compound	space group	system	observed	functional	remark	result
ordered Sn0.5Ge0.5O2 (001) surface	No. 14	t_film = 7.7 Å	-	DFT (PBE)	-	surface energy σ 1.24 J/m^2
Bi1 Hf1 Sb1 Sr1 (11-20) surface	No. 160	t_film = 6.4 Å	-	DFT (PBEsol)	-	surface energy σ 0.86 J/m^2
ordered Cd0.5Hg0.5S	No. 115	-	-	PET-OMAD-S (machine-learned potential)	-	K0 59 GPa
rocksalt NaF	No. 225	-	volume = 12.49 Å³/atom (341 K, diffraction)	DFT (PBE)	-	mean atomic volume 13.0 Å³/atom
Cs5RbCl6	P-3m1	-	-	MACE-MPA-0 (machine-learned potential)	-	lowest optical-branch frequency at the BZ center (negative for an imaginary mode) 21.68 cm^-1
Br1 Cl1 K2 O6	No. 160	neutral chlorine-site vacancy (V_Cl), 70-site supercell	-	DFT (LDA)	-	total spin magnetic moment of the cell 1 Bohr magnetons; maximum site-projected spin moment 0.376 Bohr magnetons
Al1 As2 Ga1 In3 P3	No. 8	-	-	PET-MAD-S 1.6 (machine-learned potential)	-	polycrystalline longitudinal sound velocity 4.885 km/s; polycrystalline transverse sound velocity 2.721 km/s; elastic-constant Debye temperature TD 310.6 K
AlB3N4	Pm	neutral H interstitial, 32-atom cell, from the pure elements	-	rev-vdW-DF2	-	E_f 2.86 eV
HfTaNb2N4	P3m1	(11-20) surface, 4.5 Å film	-	DFT (PBEsol)	doubtful: it includes the strain energy of another functional's geometry	surface energy σ 2.86 J/m^2
Mg1 Se1 Te2 Zn2	No. 44	-	-	DFT (PBEsol)	-	mean atomic volume 27.5 Å³/atom
α-quartz SiO2	P3121	-	formation enthalpy = -911 kJ/mol (α-quartz, 298 K)	DFT (PBEsol)	doubtful: it includes the strain energy of another functional's geometry	formation energy from the elements -2.77 eV per atom
Cs2 I6 Pd1	No. 225	iridium-for-palladium substitution (Ir_Pd), 1/4 substitution	-	DFT (PBEsol)	-	substitution energy E_sub 0.73 eV
Al2 Mg1	No. 139	-	-	RPBE	-	near-Fermi-level density of states (DOS, window half-width ≈ 0.4 eV) 0.433 states/eV per atom
Co2 Ga1 Li1 O4 (010) surface	No. 12	t_film = 4.2 Å	-	DFT (PBEsol)	-	surface energy σ 1.37 J/m^2
Ge1 S1 Se1 Sn1	No. 26	-	-	DFT (PBE)	-	conduction-band effective mass 0.18 m0
Mo6 W1	No. 148	-	-	DFT (PBEsol)	-	near-Fermi-level density of states (DOS, window half-width ≈ 0.2 eV) 0.609 states/eV per atom
Pt1 S2 Se2 Zr1	No. 6	2D sheet, 2-layer-thick film	-	PBE+D3(BJ)	-	nearest-neighbor distance averaged over all atoms 2.483 angstrom; vertical distance between the top and bottom atoms 9.144 angstrom; avg. interlayer spacing 5.816 angstrom
ordered Hg0.5Zn0.5Te	No. 156	bismuth-for-mercury substitution (Bi_Hg) (site 1 of 3), 16.7% Bi doping	-	DFT (PBE)	-	lattice parameter along the a axis 4.512 angstrom; c-axis length 22.93 angstrom; average distance from the dopant site to its 4 nearest neighbors 3.148 angstrom; lattice volume change on a per-atom basis 1.611 %
C1b MnPtSb (110) surface	-	t_film = 4.4 Å	-	DFT (PBEsol)	-	work function 4.32 eV
C3 Ge2 Si4 Sn3	No. 8	-	-	DFT (PBE)	-	mean atomic volume 18.6 Å³/atom
S6 Ta2 W1	No. 8	2D sheet, 1 ML	-	PET-OMat-S (machine-learned potential)	doubtful: it includes the strain energy of another functional's geometry	formation energy from the elements -0.98 eV per atom
Fe1 O1 (101) surface	No. 131	t_film = 7.3 Å	Fe1 O1 (NaCl type, Fm-3m): work function = 3.85 eV	revPBE	not the ground state	work function 3.92 eV
Mo1 S3 Se1 Ta1	No. 156	arsenic-for-sulfur substitution (As_S) (site 3 of 3), 8.33% As doping	-	rev-vdW-DF2	doubtful: the average over energy may be far from the value at the Fermi level itself, and can even change the other way	near-Fermi-level density of states (DOS, window half-width ≈ 0.4 eV) 0.387 states/eV per atom
As5 Nb3 P1 Ta3	No. 8	-	-	DFT (r2SCAN)	-	average nearest-neighbor distance around P (CN = 6) 2.554 angstrom; average nearest-neighbor distance around As (CN = 6) 2.620 angstrom